Formula  Symmetry  Case  Method  Remark  Result  experiment
hexagonal Ga2AlN3  P63mc, hexagonal  under biaxial strain of -1% in the (10-10) plane  HSE06@PBE  -  computed smallest direct gap 3.933 eV  Ga2AlN3 (alloy, P63mc): band gap 4.09 eV (film, photoluminescence peak)
rock-salt TiN  Fm-3m  -0.8% uniaxial strain along [001]  MEAM (force field)  -  volume 9.5 Å³/atom  unstrained TiN (Fm-3m): volume 9.49 Å³/atom (diffraction)
bütschliite K2CaC2O6  -  under biaxial strain of -3% in the (0001) plane  mBJ  -  computed smallest direct gap 7.044 eV  -
orthorhombic Ga  Cmce, orthorhombic  -  DFT (PBE)  -  maximum distance from Ga to its first-shell neighbors 2.835 Å  -
NbP  I41md  at 5 GPa  DFT (PBEsol)  -  a-axis length 3.299 Å; c-axis lattice parameter 11.15 Å; calculated density 6.781 g/cm^3; mean distance to the closest neighbouring atom 2.497 Å; min. Nb–1NN distance 2.497 Å; maximum distance from Nb to its first-shell neighbors 2.505 Å  NbP (tetragonal, I41md) at ambient pressure: density 6.5 g/cm³ (298 K); NbP (β, I41md) at ambient pressure: a = 3.34, c = 11.408 Å
tetragonal Ba2ZrSnO6  P4/mmm, tetragonal  -  SevenNet-l3i5 (machine-learned potential)  -  modulus of rigidity (Hill average) 89.26 GPa; Young's modulus E in the Hill approximation 222.3 GPa; νH 0.245; polycrystalline longitudinal elastic wave velocity vl 6.424 km/s; transverse sound velocity vt of the polycrystalline aggregate 3.732 km/s; θD^el 499.4 K  -
gaspéite (NiCO3)  -  under uniaxial strain of +1% in the [11-20] direction  PET-OMat-S (machine-learned potential)  -  strain-induced change in total energy 0.706 meV/atom; uniaxial stress (tension positive) 2.369 GPa  -
CuAu-ordered GaAlAs2  P-4m2  -  DFT (PBEsol)  doubtful: it includes the strain energy of another functional's geometry  total energy with respect to the Cm structure -6.98 meV/atom  -
orthorhombic CaF2  Pnnm, orthorhombic  -  DFT (PBE)  -  computed smallest direct gap 6.679 eV  CaF2 (Fm-3m): smallest direct gap 12.1 eV (far-UV reflectance)
orthorhombic CdMgF4  Cmmm, orthorhombic  -  DFT (PBEsol)  -  calculated density 4.501 g/cm^3; mean distance to the closest neighbouring atom 2.039 Å; a-axis length 6.955 Å; length of lattice vector b 6.962 Å; c-axis lattice parameter 3.241 Å; mean distance between the magnesium site and the 6 closest atoms 2.025 Å  -
berlinite (AlPO4)  P3121, trigonal  -  HSE06@PBE  -  computed smallest direct gap 7.829 eV  -
B2 CuPd  -  under biaxial strain of -2% in the (001) plane  MEAM (force field)  -  strain-induced change in total energy 0.889 meV/atom; mean in-plane stress (negative in compression) -0.439 GPa  -
MoSSe  -  sheet  DFT (PBEsol)  -  lowest zone-centre optic mode frequency (negative when imaginary) 130.7 cm-1  -
rock-salt SrSe  Fm-3m  +3% biaxial strain in the (001) plane  DFT (PBEsol)  without LO-TO splitting  highest-frequency Γ mode without LO–TO splitting 149 cm-1  unstrained SrSe (Fm-3m): zone-centre TO phonon 141 cm⁻¹
WMo3O12  Pm  -  DFT (PBEsol)  -  computed band gap 1.23 eV  -
WMoS2Se2  -  two-dimensional (2D) nanosheet  DFT (PBE)  -  computed band gap 1.48 eV  -
tetragonal TiWO5  I4mm, tetragonal  9 GPa  DFT (PBE)  -  relative volume variation -6.578 %  -
cubic WMn2Al  Fm-3m, cubic  -  DFT (PBEsol)  -  E_form -0.24 eV atom⁻¹  -
orthorhombic Zn5Hg2SeTe6  Imm2, orthorhombic  -  Stillinger-Weber (force field)  -  volume 28.9 Å³/atom  -
orthorhombic SrSbBr  Fdd2, orthorhombic  -  DFT (PBEsol)  doubtful: the gap is so narrow that the bands may be crossed or inverted  computed band gap 0.11 eV  -
α-AgF2  Pbca, orthorhombic  -  LAK  -  mean density of states in a window of roughly ±0.4 eV centred on EF 0.517 states/eV per atom  -
rhombohedral InGaSe2  R3m, rhombohedral  -  DFT (LDA)  without LO-TO splitting  highest-frequency Γ mode without LO–TO splitting 274 cm-1  -
MgZn5Se3Te3  P3m1  -  DFT (PBEsol)  without LO-TO splitting  highest-frequency Γ mode without LO–TO splitting 281 cm-1  -
hexagonal B3Nb3N8  P-6, hexagonal  -  DFT (PBEsol)  -  volume 11.0 Å³/atom  -